First-principles data

HSE06 predicts that RbYCuCl5 (space group C2/c) has a calculated direct band gap of 3.90 eV and a calculated energy gap including spin-orbit interaction of 3.86 eV. r2SCAN predicts that GeO2 (space group I41/amd) has a calculated direct band gap of 3.90 eV. Experimentally, GeO2 (rutile, P42/mnm) has a band gap of 4.68 eV (10 K, optical absorption). r2SCAN gives Sr3Al2Se6O18 (space group R-3c, rhombohedral) a calculated direct band gap of 4.50 eV. HSE06 predicts that K2SbF5 (space group Cmcm, orthorhombic) has a calculated direct band gap of 6.23 eV, a calculated energy gap including spin-orbit interaction of 6.05 eV and a calculated smallest direct gap including spin–orbit coupling (SOC) of 6.20 eV. HSE06 gives Al2CaS4 (space group Pnma, orthorhombic) a calculated direct band gap of 3.89 eV and a calculated energy gap including spin-orbit interaction of 3.89 eV. Experiment gives Al2CaS4 (Fddd) an optical gap of 4.83 eV (at 13 K, by optical absorption, on a single crystal) and a band gap of 4.83 eV (single crystal, 13 K, optical absorption). HSE06 gives Th2CdN2Se2 (space group P42/nmc, tetragonal) a calculated direct band gap of 2.41 eV, a calculated energy gap including spin-orbit interaction of 2.25 eV and a calculated smallest direct gap including spin–orbit coupling (SOC) of 2.25 eV. HSE06 gives ScAu2FeO6 (space group C2/c, monoclinic) a calculated direct band gap of 2.11 eV and a calculated energy gap including spin-orbit interaction of 2.11 eV. r2SCAN+rVV10 predicts that BaTe3S6 (space group Cmc21, orthorhombic) has a calculated direct band gap of 0.83 eV and a calculated energy gap including spin-orbit interaction of 0.59 eV.